Within MACE-MPA-0 (machine-learned potential), V_Ga⁰ in ordered AgAl0.5Ga0.5S2 (I-4, no. 82) (32 atoms per supercell, pure elements as reference) is found to have an energy of formation of 4.3 eV.
Within r²SCAN, the (11-20) surface of MgBe2As2 (P-3m1) (15.1 Å film) is found to have a computed minimum direct band gap of 1.099 eV.
Cd_In in AlInS3 (R-3, no. 148) (x_Cd = 12.5%) was studied in HSE06+D3(BJ), where its computed largest spacing between adjacent energy levels near the Fermi level equals 2.025 eV, its computed E_gap (HOMO-LUMO) equals 0.286 eV and its largest local magnetic moment (spin contribution) equals 0.088 μB.
RuMo (P-6m2, no. 187) was studied in GGA-PBEsol, where its unit-cell edge length a equals 2.740 Å, its lattice parameter c equals 4.404 Å, its ρ_calc equals 11.43 g/cm^3, its average distance from each atom to its closest neighbor equals 2.711 Å and its min. internuclear distance equals 2.711 Å.
The (010) surface of W3Ge2Si4 (Fmm2) (6.9 Å film) was studied in GGA-PBEsol, where its average distance from each atom to its closest neighbor equals 2.542 Å, its film thickness (nucleus to nucleus) equals 5.036 Å and its min. internuclear distance equals 2.481 Å.
P_Se in Sn3S4Se2 (P-3m1, no. 164) (site fraction 1/8) was studied in PBE+D3(BJ) (remark: doubtful: the moment doesn't fit the electron count, so bands are partly filled on this k-mesh), where its computed largest spacing between adjacent energy levels near the Fermi level equals 0.461 eV and its computed E_gap (HOMO-LUMO) equals 0.000 eV.
A (001)-oriented surface of karrooite (Ti2MgO5) (Cmcm, no. 63) (thickness t = 15.0 Å) was studied in revTPSS, where its electron affinity (EA) equals 3.6 eV.
Within GFN1-xTB (tight binding), Al_Cu in CuBr2 (C2/m, no. 12) (-0.8% equibiaxial strain parallel to (001), Al doping level 8.33%) (remark: doubtful: the average over energy may be far from the value at the Fermi level itself, and can even change the other way) is found to have a DOS within ~0.4 eV of E_F of 0.867 states/eV per atom.
A 2D slab of MoPBr (R3m, no. 160) (2 ML) was studied in GGA-PBE, where its DOS within ~0.2 eV of E_F equals 0.516 states/eV per atom.
Nb_Sn in Sn2Na6S7 (C2/c, no. 15) (site fraction 1/4) was studied in WC, where its total spin magnetic moment of the cell equals 0.978 μB and its largest local magnetic moment (spin contribution) equals 0.415 μB.
A 2D slab of Ga3Te2Se was studied in DFT-LDA (remark: doubtful), where its ionisation energy equals 5.4 eV.
A (001)-oriented surface of ordered Si0.5Ge0.5 (C2/m, no. 12) (film thickness: 10.2 Å, termination: H) was studied in PBE0@PBE, where its ionisation energy equals 5.5 eV.
Within SevenNet-0 (machine-learned potential), a (0001)-oriented surface of 4H-Ag (thickness t = 16.5 Å) is found to have a surface energy per unit area of 0.7 J m-2. Experiment gives Ag (Fm-3m) a mean surface energy of 1.13 J/m² (solid-vapor).
A 2D slab of ordered Hf0.5Zr0.5Se0.25S0.75Te was studied in r²SCAN, where its ionisation energy equals 5.1 eV.
cubic ZnTe was studied in SevenNet-l3i5 (machine-learned potential), where its V/N equals 30 Å³ per atom. In the lab, it shows a volume of 28.08 Å³/atom (diffraction).
A (100)-oriented surface of Zr2N (P42/mnm, no. 136) (thickness t = 13.4 Å) was studied in r²SCAN, where its surface energy per unit area equals 2.5 J m-2.
A (11-20)-oriented surface of YKS2 (R-3m, no. 166) (thickness t = 6.1 Å) was studied in AM05, where its ionisation energy equals 3.9 eV.
Within GGA-PBEsol, a (100)-oriented surface of Al5Cd2 (I4/mmm, no. 139) (thickness t = 5.9 Å) is found to have a workfunction of 4.0 eV.
Within DFT-LDA, Sb_Ge in Si3CGe2 (I-4m2, no. 119) (x_Sb = 25%) (remark: doubtful) is found to have a per-atom volume change ΔV/V_0 of 4.567 %.
S_W⁰ in TaWS4 (P-3m1, no. 164) (48 atoms per supercell, pure elements as reference) was studied in PET-MAD-S 1.6 (machine-learned potential) (remark: doubtful: it includes the strain energy of another functional's geometry), where its energy of formation equals 6.2 eV.
A neutral Li interstitial in Sc2Ga2SiO8 (C2/m) (39-atom cell, from the pure elements) was studied in GGA-PBE (remark: doubtful: it includes the strain energy of another functional's geometry), where its energy of formation equals -0.1 eV.
Within GGA-PBEsol, a (11-20) film of CrNiTe2 (about 8 Å thick) is found to have a workfunction of 4.7 eV.
Fe (Fm-3m, no. 225) was studied in PET-OMat-S (machine-learned potential), where its V/N equals 10 Å³ per atom. In the lab, Fe (Fm-3m) shows a volume of 11.58 Å³/atom (diffraction).
Ni_Co (8-fold site) in FeCo (C2/m, no. 12) (x_Ni = 12.5%) was studied in GGA-PBE, where its unit-cell edge length a equals 9.029 Å, its b-axis length equals 2.837 Å, its lattice parameter c equals 8.063 Å, its average distance from the impurity site to the 8 nearest atoms equals 2.478 Å and its per-atom volume change ΔV/V_0 equals 0.200 %.